Computed values

We ran r2SCAN+D3(BJ) on Ti4MoWAl6 (space group No. 12) and found that its density of states within about 0.4 eV of the Fermi level is 0.574 states/eV per atom and its energy of mixing from Ti2MoAl3 and Ti2WAl3 in the Cmmm structure is 0.460 meV/atom.

When V2GeN (space group P63/mmc) is calculated with GGA-PBEsol, the bulk modulus is 209 GPa.

We ran DD-RSH-CAM on CaBi2ZrO6 (space group No. 148) and found that its computed smallest direct gap is 4.707 eV.

We ran GGA-PBEsol on thortveitite (Sc2Si2O7) and found that its elastic Debye temperature is 682.5 K.

When ZrSiO4 (space group No. 186) is calculated with r²SCAN, the lowest optical phonon at the zone centre (negative if imaginary) is 15.30 cm⁻¹.

When Mo2AlRh (space group I4/mmm) is calculated with r2SCAN+rVV10, the computed band gap is 0.00 eV.

When Mg3HfTi2Ir3Ga3 (space group Imm2) is calculated with PBEsol+DMFT, the largest lasting moment of a d shell in the paramagnet is 0.043 μB and the largest instantaneous moment of a d shell is 1.627 μB.

When SrSbBiO6 (space group No. 149) is calculated with r²SCAN, the volume is 15.3 Å³ per atom.

When antifluorite Mg2Si is calculated with r²SCAN (remark: without LO-TO splitting), the highest zone-center phonon frequency is 285 cm⁻¹. In the lab, it shows a highest zone-centre phonon of 266.9 cm⁻¹ (300 K, infrared-active TO mode).

When Li2BaTiO4 (space group No. 121) (+0.75% axial strain in the [001] direction) is calculated with r²SCAN, the lowest optical phonon at the zone centre (negative if imaginary) is 140.4 cm⁻¹, the mean electronic relative permittivity is 3.483, the long-wavelength refractive index (mean over directions) is 1.866 and the birefringence (extraordinary less ordinary index) is 0.030.

We ran GGA-PBEsol on NbRu3Al2 (space group Cmmm) (remark: without LO-TO splitting) and found that its highest zone-center phonon frequency is 346 cm⁻¹.

We ran r²SCAN on Ga5N3O3 (space group No. 25) and found that its density is 5.373 g/cm³, its mean distance to the nearest neighbour is 1.866 Å, its lattice constant a is 3.161 Å, its lattice constant b is 9.536 Å, its lattice constant c is 4.497 Å and its mean distance from Ga to its 4 nearest neighbours is 1.911 Å.